Computed values

formula, symmetry, system, functional, volume [Å³ per atom], measured
LaPt2Al, R-3m, -, HSE06 hybrid DFT, 20.8, -
MgTaRh2, Fm-3m, -, CHGNet 0.3.0 (machine-learned potential), 15.6, -
TaSi2C3, I-4m2, -, AM05, 11.6, -
CaZnGa2Al, I-4m2, -, BEEF-vdW, 20.0, -
Y2CN2O2, P-3m1, -3% (0001) biaxial strain, DFT (PBEsol), 13.1, -
HfNbO4, I41md, -, DFT (PBEsol), 12.1, -
HfZrZnN, C2/m, -, HSE06 hybrid DFT, 15.8, -
Zr2Se, P63/mmc, +1% (11-20) biaxial strain, r2SCAN meta-GGA, 22.2, unstrained Zr2Se (Pnnm): volume 19.91 Å³/atom (diffraction)